Calculations on Cr1 N2 W2 Zr1 in No. 99 with PBEsol+DMFT yield a largest local d moment surviving at long times in the paramagnet of 0.079 μB, a largest instantaneous d-shell magnetic moment of 1.819 μB and a quasiparticle mass enhancement factor m*/mb of 1.038. Calculations on the (100) surface of MgLaZn2In in I-4m2 (8.8 Å film) with r2SCAN+D4+SOC yield a work function φ of 3.66 eV. With CHGNet 0.3.0 (machine-learned potential), we obtain for the (110) surface of Fe4 Hf5 Zn1 in No. 123 (thickness t = 4.4 Å) a surface energy per unit area of 1.16 J/m2. With PBEsol, we obtain for FeSn2 in I4/mcm (remark: not the ground state) a unit-cell edge length a of 6.435 angstrom and a c of 5.251 angstrom. Experimentally, FeSn2 (I4/mcm) has a = 6.539, c = 5.325 Å (diffraction). Calculations on Cd1 Sn1 Te4 Zn2 in No. 82 with PBEsol yield an effective mass of electrons of 0.23 m_e. Calculations on the (11-20) surface of Ge2 Mo1 in No. 180 (thickness t = 8.8 Å) with r²SCAN yield a mean nearest-neighbor separation of 2.595 angstrom, a slab thickness d between the centres of the outermost atoms of 7.381 angstrom and a closest atom–atom distance of 2.569 angstrom. With PBEsol, we obtain for the (110) surface of Pb3 S1 Te3 Zn1 in No. 38 (thickness t = 10.3 Å) an electron affinity of 3.75 eV. Calculations on the point defect O_{i}⁰ in Au3 Pt12 V1 in No. 123 (32-atom host supercell) with LDA yield a DOS within ~0.4 eV of EF of 1.066 states/eV per atom. Calculations on the point defect Ni_{Fe} in ε-Fe3Ge (5.56% Ni substitution) with r²SCAN yield a unit-cell edge length a of 5.161 angstrom, a c of 4.227 angstrom, a doped-site bond distance d_avg, averaged over the 12 nearest neighbours of 2.576 angstrom and a relative variation of the volume per atom of -0.373 %. With PBEsol, we obtain for the (001) surface of α-Cu3V2O8 in P-1 (6.1 Å film) (remark: doubtful) a work function φ of 6.71 eV. Calculations on Cr3 Rh4 in No. 12 with WC (remark: doubtful: it includes the strain energy of another functional's geometry) yield a heat of formation of -0.01 eV per atom. Calculations on the (100) surface of S1 Sn1 in No. 87 (thickness t = 11.1 Å) with HSE06 yield a calculated Eg^dir of 2.215 eV. In the lab, bulk S1 Sn1 (alpha-S1 Sn1, orthorhombic Pnma) shows a smallest direct gap of 1.3 eV (single crystal, 300 K, spectroscopic ellipsometry). With r2SCAN+SOC, we obtain for the point defect In_{i}⁰ in Ca2 In3 Rh1 in No. 194 (supercell size: 36 atoms, reference: pure elements) (remark: doubtful: it includes the strain energy of another functional's geometry) an E_f of 1.68 eV. With revM06, we obtain for Br1 I5 Pb1 Th1 in No. 9 a calculated band gap of 4.72 eV. Calculations on the (10-10) surface of Cd1 Pb5 S6 in No. 164 (thickness t = 7.1 Å) with PBEsol yield a calculated Eg^dir of 0.950 eV. Calculations on the (010) surface of Pd6AuSb2 in C2/m (6.2 Å film) with HSE06 yield a calculated band gap of 0.00 eV. Calculations on the point defect v_{Mn}⁰ (site 1 of 2) in NbMn2 Laves phase (36-atom cell, Nb-rich growth conditions) with PBEsol yield an E_f of 2.37 eV. Calculations on the (001) surface of Cd2 Cu1 O8 P2 in No. 2 (thickness t = 19.5 Å) with HSE06 yield a surface energy per unit area of 0.34 J/m2. With optB88-vdW, we obtain for the point defect Va_{Sb}⁰ (6-fold site) in kagome metal KV3Sb5 (supercell size: 27 atoms, reference: pure elements) (remark: doubtful: it includes the strain energy of another functional's geometry) an E_f of 3.00 eV. With r²SCAN, we obtain for TaNb2Si5Ge in P1 a bulk modulus K of 183 GPa. Calculations on the point defect Al_{Mn}⁰ in Al8 Mn4 Sc1 in No. 139 (26-atom host supercell) with rSCAN yield a DOS within ~0.4 eV of EF of 0.517 states/eV per atom. With HSE06, we obtain for the point defect v_{Se}⁰ (site 2 of 4) in Ba1 Ge3 Se4 in No. 6 (supercell size: 32 atoms, reference: pure elements) an E_f of 2.53 eV. With MACE-MPA-0 (machine-learned potential), we obtain for the point defect Hg_{Pd}⁰ (11-fold site) in As1 Hg1 Pd5 in No. 123 (supercell size: 28 atoms, reference: pure elements) an E_f of 1.05 eV. Calculations on the point defect In_{Sn} (next to 6 Se) in Ge2 S3 Se5 Sn2 in No. 156 (1 out of 6) with rVV10 (remark: doubtful: it relaxed to a cell whose proportions differ from the given one's by over 8%) yield a substitution energy E_sub of 0.27 eV. With PBEsol, we obtain for a neutral Zn-on-In antisite in ZnIn2 in Fm-3m (24-atom cell, Zn-rich) an E_f of 0.32 eV. Calculations on Ag16 Bi1 Ca4 Sb3 in No. 215 with HSE06 yield a calculated band gap of 0.00 eV. With r²SCAN, we obtain for TaTiNb22 in C2/m a DOS within ~0.4 eV of EF of 1.379 states/eV per atom and an energy relative to the composition-weighted average of TiNb11 and TaNb11 in their Cmmm forms of -0.578 meV atom⁻¹. With rVV10, we obtain for the point defect S_{F} (site 1 of 3) in Au2 F8 Mg1 in No. 12 (1 out of 24) a total spin moment per cell of 1 μB and a maximum atom-resolved spin moment of 0.602 μB. Calculations on the point defect Br_{O} (site 5 of 5) in Ba1 O3 Ti1 in No. 20 (1 out of 18) with r²SCAN yield a calculated largest Eg near the Fermi energy of 2.538 eV and a calculated energy gap between occupied and unoccupied states of 0.000 eV. When Ba1 O3 Ti1 (P4mm) is measured, the band gap is 3.2 eV (undoped). With HSE06, we obtain for the (110) surface of Ga2 Ni1 Rh3 in No. 123 (thickness t = 6.3 Å) a DOS within ~0.2 eV of EF of 0.220 states/eV per atom, a spin polarization around the Fermi energy of 0.47 % and a maximum atom-resolved spin moment of 1.407 μB. With HSE06+D3, we obtain for Au1 In1 Te2 in No. 49 an atomic volume of 33.5 Å3/atom. With HSEsol, we obtain for Ni10PbSiAs2 in I4/mmm a DOS within ~0.4 eV of EF of 0.382 states/eV per atom.